When BiMgO2Br [No. 99] is calculated with optB86b-vdW, the mean atomic volume is 19.2 Å^3/atom.
We ran r2SCAN+U on Ag3Fe2O5 [C2/m] and found that its ΔE_f is -0.95 eV/atom.
When NaLiB2O4 [No. 14] is calculated with r2SCAN+rVV10, the calculated density is 2.51 g/cm^3, the E_compound − E_competing phases is 36 meV per atom and the E_coh per atom is 5.84 eV/atom.
We ran DFT-r2SCAN on Na2S2O7 [No. 5] and found that its mean atomic volume is 15.0 Å^3/atom. When Na2S2O7 (P-1) is measured, the volume is 12.47 Å³/atom (diffraction).
When Cu2O3 [No. 43] is calculated with DFT-HSE06 (remark: relaxed again to a c axis 6% longer than its try's), the bulk modulus calculated with the HSE06 hybrid functional is 110 GPa, the HSE06 shear modulus G is 61 GPa and the HSE06 Young's modulus is 154 GPa.
We ran r2SCAN+U on Mg2FeTaO6 [No. 146] and found that its calculated density is 5.98 g/cm^3 and its E_compound − E_competing phases is 29 meV per atom.
We ran DFT-PBE on RhAl3 [No. 221] and found that its ΔE_f is -0.48 eV/atom.
We ran DFT-PBE on AgVO3 [No. 5] and found that its ΔE_f is -1.66 eV/atom.
We ran r2SCAN+U on ScCrVO7 [No. 1] and found that its mean atomic volume is 14.6 Å^3/atom.
When Rb4Fe3Cl12 [No. 139] is calculated with DFT-HSE06, the net spin moment is 0.00 μ_B/atom.
When Li7Pt2As3 [No. 156] is calculated with DFT-r2SCAN, the ΔE_f is -0.71 eV/atom.
We ran DFT-PBE on GeS2 [No. 26] and found that its net spin moment is 0.00 μ_B/atom.